DFT results

r2SCAN meta-GGA predicts that the zirconium tin boride Zr5Sn3B in P63/mcm has a theoretical energy band gap of 0.00 eV.
r2SCAN+U gives M'-TaLuO4 in P2/c a density of 9.77 g/cm^3 and an E_compound − E_competing phases of -64 meV atom⁻¹. Experimentally, TaLuO4 (phase not stated) has a density of 9.75 g/cm³.
HSE06, without spin-orbit coupling gives the calcium aluminum oxide CaAl2O4 in P21 (wavelength: 193, thickness: 2000, diameter: 80, bias: 5, gap: HSE06, bands: semilocal) a theoretical band gap energy E_g of the photodiode material of 6.01 eV.
r2SCAN meta-GGA predicts that intermetallic Hf5MnZn4 in P4/mmm has a density of 11.63 g/cm^3, an E_compound − E_competing phases of 19 meV atom⁻¹, a cohesive energy of 4.31 eV/atom and a total DOS at the Fermi energy of 0.32 per eV per atom.
r2SCAN meta-GGA predicts that olivine-type Ca2GeO4 (100) has an E_vac − E_VBM of 4.77 eV.
r2SCAN+rVV10 predicts that Cs2Ga6Ge3Te14 in P-3m1 has a phonon thermal conductivity κ_ph in the direction where it is highest, from the Boltzmann equation with r2SCAN at room temperature of 0.62 W m⁻¹ K⁻¹.
Boltzmann equation in r2SCAN gives Cd2HfO4 in C2/m an off-diagonal share of the lattice thermal conductivity at room temperature from r2SCAN Boltzmann transport of 6.97 %, a ratio of κ_L in the most conductive direction to that in the least conductive at room temperature (Boltzmann transport, r²SCAN) of 2.62, a lowest directional κ_L at room temperature (r2SCAN) of 2.91 W m⁻¹ K⁻¹, an average phonon broadening relative to mode frequency at room temperature from the BTE with the r2SCAN functional of 3.89 % and a κ_l,avg (300 K, phonon BTE, r2SCAN) of 5.05 W m⁻¹ K⁻¹.
r2SCAN+D4 gives the (0001) surface plane of tetradymite (Bi2Te2S) a surface energy of 0.12 J/m2.
r2SCAN+D4 gives Ge2SiSb3 in C2/m a B_0 of 27 GPa.
r2SCAN meta-GGA gives the (11-21) surface plane of strontium rhodium silicide Sr2Rh12Si7 in P-6 a surface energy of 1.82 J/m2.
r2SCAN+D4 gives Bi3AsTe6 in R3m a G of 18 GPa and a Young's modulus (Y) of 44 GPa.
r2SCAN meta-GGA predicts that CdBiO2Br in I4mm has a high-frequency dielectric constant ε_∞ of 5.27.
r2SCAN meta-GGA predicts that the (111) surface plane of rubidium tantalum fluoride Rb2TaF7 in Pmmn has a surface energy of 0.20 J/m2.
r2SCAN meta-GGA predicts that CaC2-type BaO2 has a mean atomic volume of 16.6 Å³ per atom. As measured, BaO2 (I4/mmm) has a volume of 16.33 Å³/atom (diffraction).
r2SCAN meta-GGA predicts that the (11-1) surface plane of yttrium molybdenum germanide Y2Mo3Ge4 in P21/c has a surface energy of 1.66 J/m2.
r2SCAN meta-GGA predicts that the titanium tantalum carbide Ti4TaC4 in I4/m has a hyperbolic window width ΔE of 0.00 eV, a chroma C* of 8, a CIELAB lightness of 77, a redness (a*) of 2, a b* value of 8 and a minimum plasma frequency over polarization directions of 3.28 eV.